First-principles data

MoSeTe, sheet, two layers, parallel, Te over a hollow
functional: DFT (r2SCAN)
computed E$_{gap}$: 0.8 eV

NiTc (P4/mmm, No. 123), periodic 1/1 multilayer
functional: DFT (r2SCAN)
computed E$_{gap}$: 0.0 eV

BiCuPdSn (P3m1, No. 156)
functional: AM05
computed E$_{gap}$: 0.0 eV

HfO$_{4}$V (Cmmm, No. 65), periodic 1/1 multilayer
functional: DFT (r2SCAN)
computed E$_{gap}$: 0.2 eV

HfSe$_{2}$, nanosheet, bilayer, 180° twist, Se above subsurface Se
functional: DFT (LDA)
computed E$_{gap}$: 0.2 eV

BiGe$_{2}$SbSe$_{5}$, nanosheet, 2L, parallel, top-layer Se over bottom-layer Sb
functional: hybrid DFT (HSE06)
computed E$_{gap}$: 0.8 eV

rock-salt BrCs
functional: hybrid DFT (HSE06)
computed E$_{gap}$: 5.7 eV
measured: BrCs (Pm-3m): band gap = 7.3 eV

ordered Mg$_{0.5}$Cd$_{0.5}$Cl$_{2}$ (C2/m, No. 12)
functional: LDA (VWN)
computed E$_{gap}$: 3.6 eV

Sb$_{2}$Se$_{2}$Te, nanosheet, 2L, parallel, top-layer Se over bottom-layer Te
functional: DFT (r2SCAN)
computed E$_{gap}$: 0.5 eV

GdN (Fm-3m)
functional: WC
computed E$_{gap}$: 0.0 eV
measured: GdN (Fm-3m): band gap = 0.95 eV (film, 95 nm, optical absorption)

ordered Sn$_{0.25}$Ge$_{0.75}$Te (Cm, No. 8)
functional: hybrid DFT (HSE06)
computed E$_{gap}$: 0.5 eV

BiHfZn (P4/mmm, No. 123), periodic 1/1 multilayer
functional: DFT (LDA)
computed E$_{gap}$: 0.0 eV

CoRhRuTa (Pmmm, No. 47)
functional: DFT (PBEsol)
computed E$_{gap}$: 0.0 eV

TaNbCS (Imm2)
functional: DFT (PBE)
computed E$_{gap}$: 0.0 eV

rutile O$_{2}$Ti (P4$_{2}$/mnm, No. 136)
functional: GW (G0W0 from PBE)
computed E$_{gap}$: 3.0 eV
measured: band gap = 3.1 eV (rutile)

Si$_{2}$Sn (Imma, No. 74)
functional: DFT (LDA)
computed E$_{gap}$: 0.0 eV

IrPt (P-6m2, No. 187), periodic 1/1 multilayer
functional: rev-vdW-DF2
computed E$_{gap}$: 0.0 eV

BCHfTi (Pmc2$_{1}$, No. 26), periodic 1/1 multilayer
functional: DFT (PBEsol)
computed E$_{gap}$: 0.0 eV

ordered Mg$_{0.5}$Zn$_{0.5}$SiN$_{2}$ (P3m1, No. 156), periodic 1/1 multilayer
functional: GW (G0W0 from PBE)
computed E$_{gap}$: 2.0 eV

CN$_{2}$Ta$_{2}$Ti (Pm, No. 6)
functional: DFT (PBEsol)
computed E$_{gap}$: 0.0 eV

ordered Al$_{0.5}$Ga$_{0.5}$N (P3m1, No. 156), periodic 1/1 multilayer
functional: GW (G0W0 from PBE)
computed E$_{gap}$: 3.9 eV

wurtzite HgTe (P63mc)
functional: PBE0
remark: doubtful: the k-mesh, or the interpolation on it, may be too coarse
computed E$_{gap}$: 0.6 eV
measured: HgTe (F-43m): band gap = 0 eV (a semimetal, at an unstated temperature)

CeHfO4 (P4/nmm), 2 + 2 superlattice
functional: DFT (PBEsol)
computed E$_{gap}$: 1.9 eV

BiSbTe$_{3}$, nanosheet, bilayer, 180° twist, Te above subsurface Te
functional: HSEsol
computed E$_{gap}$: 0.7 eV

Se$_{2}$Ti, nanosheet, 2L, parallel, top-layer Se over bottom-layer Ti
functional: optB88-vdW
computed E$_{gap}$: 0.0 eV

A15 SiV$_{3}$ (Pm-3n, No. 223)
functional: rSCAN
computed E$_{gap}$: 0.0 eV
measured: band gap = 0 eV (a metal, no gap)

ordered InAs$_{0.5}$Sb$_{0.5}$ (P-4m2, No. 115)
functional: hybrid DFT (HSE06)
computed E$_{gap}$: 0.0 eV
measured: InAs0.5Sb0.5 (alloy, zinc blende, F-43m): band gap = 0.11 eV (film, 5 K, magneto-infrared transmission)

ordered Zr$_{0.5}$Ti$_{0.5}$N (P-6m2, No. 187), periodic 3/3 multilayer
functional: DFT (PBE)
computed E$_{gap}$: 0.0 eV

AgAuLi$_{2}$O$_{4}$Pd$_{2}$ (Pmm2, No. 25), periodic 2/2 multilayer
functional: DFT (LDA)
computed E$_{gap}$: 0.3 eV

C$_{3}$HfSi$_{2}$ (P6$_{3}$mc, No. 186)
functional: hybrid DFT (HSE06)
computed E$_{gap}$: 1.7 eV

ordered Si$_{0.5}$Ge$_{0.5}$ (Pmma, No. 51), periodic 4/4 multilayer
functional: DFT (LDA)
computed E$_{gap}$: 0.2 eV
measured: Si0.5Ge0.5 (alloy, amorphous): optical gap = 1.43 eV (film, hydrogenated a-Si,Ge:H, about 50 at.% Ge, magnetron sputtered, Tauc plot)

GeS$_{2}$Se$_{2}$Zn$_{2}$ (P-42m, No. 111), periodic 2/2 multilayer
functional: PBE+D3+U
computed E$_{gap}$: 1.7 eV